Computed values

rock-salt CdS in Fm-3m
functional: r2SCAN
mean atomic volume: 20.3 A^3/atom
measured: CdS (F-43m): volume = 24.81 Å³/atom (diffraction)

antiperovskite ZnCNi<sub>3</sub>
functional: SevenNet-0 (machine-learned potential)
mean atomic volume: 10.7 A^3/atom

Ni2SeS in R3m, 2 + 2 superlattice
functional: r2SCAN
mean atomic volume: 14.7 A^3/atom

In<sub>2</sub>Al<sub>2</sub>AsP<sub>2</sub>Sb in Pm
functional: PBEsol
mean atomic volume: 25.5 A^3/atom

CoNiAsP in P3m1, 3 + 3 superlattice
functional: SevenNet-0 (machine-learned potential)
mean atomic volume: 13.1 A^3/atom

HfTiBC in Pmc2<sub>1</sub>, periodic 1/1 multilayer
functional: PBEsol
mean atomic volume: 10.9 A^3/atom

ZrNbCN in P4mm, periodic 2/2 multilayer
functional: PET-OMAD-S (machine-learned potential)
mean atomic volume: 11.5 A^3/atom

titanium nitride
functional: PBEsol
mean atomic volume: 9.3 A^3/atom
measured: volume = 9.49 Å³/atom (diffraction)

HfZrCN in Pm, periodic 2/2 multilayer
functional: r2SCAN
mean atomic volume: 12.3 A^3/atom

HfZrS<sub>2</sub>Se<sub>2</sub> in P3m1, periodic 2/2 multilayer
functional: PBE+D3(BJ)
mean atomic volume: 23.0 A^3/atom

Li<sub>3</sub>PSe<sub>2</sub>S<sub>2</sub> in Fmm2, periodic 1/1 multilayer
functional: PBE
mean atomic volume: 21.6 A^3/atom

C15 CaIr<sub>2</sub>
functional: PET-OMAD-S (machine-learned potential)
mean atomic volume: 17.5 A^3/atom